Computed values

According to r²SCAN, GeSnO4 (space group P2_1/c) has a density of 6.647 g/cm3, a mean NN distance of 1.911 Å, an a of 5.455 Å, a lattice parameter b of 4.620 Å, a c-axis length of 5.468 Å and an angle between the a and c axes of the conventional cell of 112.2 °.
According to HSE, RbNaPtC2 (space group P3m1) has a calculated minimum direct band gap of 1.320 eV.
According to PET-OMAD-S (machine-learned potential), LiIn2AsTe2 (space group I-4m2) has a bulk modulus B0 of 34 GPa.
According to r²SCAN, ZnHfN2 (space group P3m1) has an a of 3.239 Å, a c-axis length of 5.280 Å, a density of 9.410 g/cm3, a mean NN distance of 2.029 Å and a shortest interatomic distance involving Zn of 1.934 Å.
At the r2SCAN+rVV10 level, Hf2VSi2Ge (space group Cmmm) shows a volume per atom of 16 Å³/atom.
According to r²SCAN, sodium cadmium orthophosphate (NaCdPO4) (space group I-4) (biaxially strained by -1.5% in the (100) plane) has a volume per atom of 15 Å³/atom. Experiment gives unstrained NaCdPO4 (Pna21) a volume of 12.71 Å³/atom (diffraction).
According to GAM, CaAu2In (space group I4/mmm) has a D(E) averaged from about 0.4 eV below to about 0.4 eV above EF of 0.392 states/eV per atom and a Γ-point frequency of the computational cell's topmost phonon branch of 197.3 cm⁻¹.
At the r2SCAN+rVV10 level, powellite (calcium molybdenum oxide) (+1% [001] uniaxial strain) shows a volume per atom of 13 Å³/atom. Experimentally, unstrained CaMoO4 (I41/a) has a volume of 12.99 Å³/atom (298 K, diffraction).
According to SevenNet-l3i5 (machine-learned potential), Cs2Se2O5 (space group P1) has a volume per atom of 28 Å³/atom.
At the GGA-PBEsol level, CdScGaSe2Te2 (space group C2) shows a static relative permittivity of 12.
At the PET-MAD-S 1.6 (machine-learned potential) level, In2Ga3P3Bi2 (space group R3m) (remark: without LO-TO splitting) shows a maximum zone-center phonon frequency (no LO-TO splitting) of 363 cm⁻¹.
According to GGA-PBEsol, BaRhGe3 (space group I4mm) has a D(E) averaged from about 0.2 eV below to about 0.2 eV above EF of 0.383 states/eV per atom, an intraband plasma frequency ωp (isotropic average) of 3.915 eV, an ωp (basal plane) of 3.723 eV, an intraband plasma energy for polarisation parallel to the c axis of 4.273 eV, a direction-averaged resistivity scaling figure of merit (ρ0λ) of 20.49 10⁻¹⁶ Ω m² and a ρλ figure of merit for basal-plane transport of 23.31 10⁻¹⁶ Ω m².